ScBeB (scandium beryllium boride) (P6̄m2)
functional: PBEsol
electron-phonon-coupling-weighted log-average phonon energy: 29.3 meV
London magnetic penetration depth of the defect-free crystal: 47 nm
ξ_0 (clean limit): 46 nm
spread of SC gap Δ(k) over the FS: 51 %
λ⟨ω²⟩: 1130 meV²

TlIn3Br4 (Pmm2)
functional: r2SCAN, averaged at 300 K
direction-averaged hole mass: 0.37 m₀

LiIO₂F₂ (Pnna)
functional: r2SCAN
enthalpy of formation: -1.51 eV atom⁻¹

Li₂AgSi (lithium silver silicide) (F4̄3m)
functional: r2SCAN+rVV10
volume per atom: 14.2 Å^3/atom

Li₂ZrN₂ (lithium zirconium nitride) (P3̄m1)
functional: r2SCAN
r2SCAN full-QHA average linear CTE at 300 K: 12.9 ppm/°C
fraction of the positive thermal expansion cancelled by negative-Grüneisen phonons at 300 K (r2SCAN): 0.0 %

Cu2SO4 (Fddd)
functional: r2SCAN+D4, averaged at 300 K
direction-averaged hole mass: 3.48 m₀

NaPa₃O₈ (sodium protactinium oxide) (Cmmm)
functional: r2SCAN+rVV10
total magnetic moment per atom: 0.00 Bohr magnetons per atom

NbIrSi (niobium iridium silicide) (Pnma)
functional: r2SCAN
volume per atom: 14.8 Å^3/atom
measured: volume 14.76 Å³/atom (diffraction)